Formula; Space group; System; Method; Formation energy [eV per atom]; observed
RhSn₃Sr₃; C2/m, monoclinic; -; r2SCAN; -0.73; -
GaSY₂; Cmcm, orthorhombic; -; r2SCAN; -1.54; -
GeSiTi; Cmcm, orthorhombic; -; r2SCAN+rVV10; -0.51; -
Bi₆F₈O₅; P2₁/c, monoclinic; -; r2SCAN; -2.06; -
MgSi(BO3)2; R-3; -; r2SCAN; -2.78; -
forsterite (magnesium orthosilicate); Pnma, orthorhombic; -; r2SCAN; -3.09; formation enthalpy = -2174 kJ/mol (298 K)
As2Se3; C2/m; -; r2SCAN+rVV10; -0.12; As2Se3 (P21/c): formation enthalpy = -85.9 kJ/mol (at 298 K, by fluorine combustion calorimetry)
SbSc₃Te₂; R3m, rhombohedral; NM calculation; r2SCAN+rVV10; -1.29; -